{"compound": "tetragonal Ga2InP3", "space_group": "I-4m2", "system": "uniaxial [100] strain of -3.6%, laterally clamped", "method": "HSE06@PBE", "calculated bandgap energy [eV]": 1.88}
{"compound": "trigonal CoPtRuSi6", "space_group": "P3m1", "system": "in the RuCoNiSi6 lattice", "method": "DFT (r2SCAN)", "calculated bandgap energy [eV]": 0.00}
{"compound": "Fe3PtNi", "space_group": "P4mm", "method": "DFT (r2SCAN)", "calculated bandgap energy [eV]": 0.00}
{"compound": "trigonal Cd2Cl6Zn", "space_group": "P-3m1", "system": "uniaxially strained by +4.5% along [11-20]", "method": "PBE0@PBE", "calculated bandgap energy [eV]": 5.66}
{"compound": "rock-salt MgO", "method": "hybrid DFT (HSE06)", "calculated bandgap energy [eV]": 6.42, "experiment": "band gap 7.8 eV (direct)"}
{"compound": "hexagonal ordered W0.5Mo0.5Te2", "space_group": "P-6m2", "method": "GLLB-SC", "calculated bandgap energy [eV]": 1.09}
{"compound": "WS3", "space_group": "Pm-3m", "method": "LDA (VWN)", "calculated bandgap energy [eV]": 0.00}
{"compound": "Cu2GaAlO4", "space_group": "P-3m1", "method": "DFT (PBE)", "calculated bandgap energy [eV]": 1.21, "experiment": "CuAl0.5Ga0.5O2 (alloy, R-3m): band gap 2.84 eV (optical absorption)"}
{"compound": "orthorhombic ordered Si0.25Ge0.75O2", "space_group": "Cmmm", "method": "DFT (PBE)", "calculated bandgap energy [eV]": 2.03}
{"compound": "orthorhombic FK2O3P", "space_group": "Pnma", "system": "uniaxially strained by +1.2% along [100]", "method": "LAK", "calculated bandgap energy [eV]": 5.09}
{"compound": "PbFCl-type BaBrF", "method": "PBE0", "calculated bandgap energy [eV]": 6.76, "experiment": "band gap 8.3 eV (excitation spectrum threshold)"}
{"compound": "hcp Y", "space_group": "P6_3/mmc", "system": "uniaxially strained by -1.5% along [11-20]", "method": "DFT (PBEsol)", "calculated bandgap energy [eV]": 0.00, "experiment": "unstrained Y (α, P63/mmc): band gap 0 eV (a metal, no gap)"}